First-principles data

r²SCAN+rVV10 run on MnPSe4 (No. 12) finished: high-frequency edge of the phonon DOS = 378 cm⁻¹, mean phonon frequency = 179 cm⁻¹, Θ_D from the first moment of the phonon DOS = 343 K, maximum phonon gap = 0 cm⁻¹, zero-point energy correction = 33.3 meV/atom, isochoric specific heat capacity (298 K) = 0.347 kJ/(kg K)
r²SCAN run on O8SrTe3 (No. 84) finished: high-frequency edge of the phonon DOS = 749 cm⁻¹, highest zone-center longitudinal optical phonon frequency = 731 cm⁻¹, mean phonon frequency = 350 cm⁻¹, Θ_D from the first moment of the phonon DOS = 672 K, maximum phonon gap = 6 cm⁻¹, zero-point energy correction = 65.1 meV/atom
r²SCAN+rVV10 run on magnesium antimonide (MgSb) (No. 61) finished: high-frequency edge of the phonon DOS = 286 cm⁻¹, highest zone-center longitudinal optical phonon frequency = 286 cm⁻¹, mean phonon frequency = 154 cm⁻¹, Θ_D from the first moment of the phonon DOS = 295 K, maximum phonon gap = 20 cm⁻¹, zero-point energy correction = 28.6 meV/atom
r²SCAN run on C54 Si2Ti (No. 70) finished: high-frequency edge of the phonon DOS = 443 cm⁻¹, mean phonon frequency = 281 cm⁻¹, Θ_D from the first moment of the phonon DOS = 539 K, maximum phonon gap = 0 cm⁻¹, zero-point energy correction = 52.3 meV/atom, isochoric specific heat capacity (298 K) = 0.614 kJ/(kg K) [lab value: Debye temperature = 662 K (single crystal, calorimetric, T^3 term of the specific heat)]
r²SCAN+rVV10 run on Cs2CdBr2Cl2 (I4/mmm) finished: high-frequency edge of the phonon DOS = 258 cm⁻¹, highest zone-center longitudinal optical phonon frequency = 250 cm⁻¹, mean phonon frequency = 96 cm⁻¹, Θ_D from the first moment of the phonon DOS = 183 K, maximum phonon gap = 10 cm⁻¹, zero-point energy correction = 17.8 meV/atom
r²SCAN run on AlAsSeZn (No. 160) finished: high-frequency edge of the phonon DOS = 393 cm⁻¹, highest zone-center longitudinal optical phonon frequency = 393 cm⁻¹, mean phonon frequency = 197 cm⁻¹, Θ_D from the first moment of the phonon DOS = 378 K, maximum phonon gap = 71 cm⁻¹, zero-point energy correction = 36.6 meV/atom
r²SCAN+rVV10 run on S4SiTl4 (No. 9) finished: high-frequency edge of the phonon DOS = 523 cm⁻¹, highest zone-center longitudinal optical phonon frequency = 523 cm⁻¹, mean phonon frequency = 155 cm⁻¹, Θ_D from the first moment of the phonon DOS = 298 K, maximum phonon gap = 126 cm⁻¹, zero-point energy correction = 28.9 meV/atom
r²SCAN run on niobium oxide (NbO2) (No. 12) (remark: may be too low, without LO-TO splitting) finished: high-frequency edge of the phonon DOS = 863 cm⁻¹
r²SCAN run on Ca2FP (No. 59) finished: high-frequency edge of the phonon DOS = 391 cm⁻¹, highest zone-center longitudinal optical phonon frequency = 391 cm⁻¹, mean phonon frequency = 210 cm⁻¹, Θ_D from the first moment of the phonon DOS = 403 K, maximum phonon gap = 0 cm⁻¹, zero-point energy correction = 39.1 meV/atom
r²SCAN run on silver palladium fluoride (Ag2PdF4) (No. 139) finished: high-frequency edge of the phonon DOS = 543 cm⁻¹, highest zone-center longitudinal optical phonon frequency = 543 cm⁻¹, mean phonon frequency = 199 cm⁻¹, Θ_D from the first moment of the phonon DOS = 381 K, maximum phonon gap = 133 cm⁻¹, zero-point energy correction = 36.9 meV/atom
r²SCAN+rVV10 run on V2MoSe2S4 (P3m1) (remark: has imaginary modes; may be too low, without LO-TO splitting) finished: high-frequency edge of the phonon DOS = 435 cm⁻¹
r²SCAN run on lithium calcium ruthenium oxide (LiCa3RuO6) (No. 167) finished: high-frequency edge of the phonon DOS = 717 cm⁻¹, mean phonon frequency = 326 cm⁻¹, Θ_D from the first moment of the phonon DOS = 625 K, maximum phonon gap = 85 cm⁻¹, zero-point energy correction = 60.6 meV/atom, isochoric specific heat capacity (298 K) = 0.677 kJ/(kg K)